* AlCs₂H₆Li (Fm3̄m): revPBE harmonic mean of the directional hole effective masses 0.876 m_e
* Cu₂GaInO₄ (P3̄m1): AM05+U volume per atom 12.3 A^3/atom
* rutile germanium oxide, +4.5% shear, axes [100] and [001]: DFT-PBE (remark: without LO-TO splitting) highest-frequency Γ mode without LO–TO splitting 788 cm⁻¹ [experiment: unstrained GeO2 (rutile, P42/mnm): highest zone-centre phonon 870 cm⁻¹ (B2g Raman)]
* B2 CoGa (Pm3̄m), -0.8% uniaxial deformation along [111]: revPBE+SOC electronic density of states near the Fermi level (within about 0.2 eV) 0.603 states/eV per atom, average band velocity magnitude at E_F 2.544 10⁵ m/s
* gadolinium hexaboride (Pm3̄m): DFT-PBE maximum site-projected spin moment 6.998 μ_B [experiment: ordered moment 6.9 μB (for Gd, neutron diffraction)]
* Ag₃Li₄NaS₄ (P4̄3m), biaxially strained by -1% in the (001) plane: HSEsol calculated E_g 2.02 eV
* CaBe3O4 (P-62c): DFT (r2SCAN) calculated direct gap E_g,dir 4.445 eV
* MoO₅Zr (Pm), biaxially strained by +1% in the (010) plane: DFT-PBE calculated E_g 0.95 eV
* C₂Na₂Pd (P3̄m1): PET-OMAD-S (machine-learned potential) volume per atom 18.0 A^3/atom
* CoNiGeSi (Pmm2), -0.75% uniaxial strain along [100]: SevenNet-l3i5 (machine-learned potential) strain energy 0.109 meV/atom, uniaxial normal stress (compression negative) -0.406 GPa
* CuO₁₀Sn₄Zn (Amm2): DFT (r2SCAN) electron effective mass 0.26 m_e
* La4Se3S (Pm-3m), on the lattice of Lu4Se3S: DFT-PBE mean nearest-neighbour distance 2.789 Å, average La-site bond length (6 nearest neighbors) 2.789 Å
* HfLiZr₂ (Pmm2), pressure: 3 GPa: DFT-PBE electronic density of states near the Fermi level (within about 0.2 eV) 1.157 states/eV per atom
* β-cobalt: DFT-PBEsol stiffness matrix element C12 196.9 GPa, stiffness matrix element C44 166.3 GPa, maximum site-projected spin moment 1.701 μ_B [experiment: C12 160 GPa (298 K), C44 92 GPa (298 K); Co (cubic close-packed (fcc), nanocrystalline, Fm-3m): ordered moment 1.8 μB (film, 21.6 nm, for Co, 300 K, SQUID magnetometry)]
* Al₄As₂PSb (Pm): PBE+D3 ΔE_f -0.41 eV atom⁻¹
* BrCd₄PTe₂ (Pmm2), +2.4% strain along the [100] axis, no transverse cell relaxation: DFT-PBE electron effective mass 0.07 m_e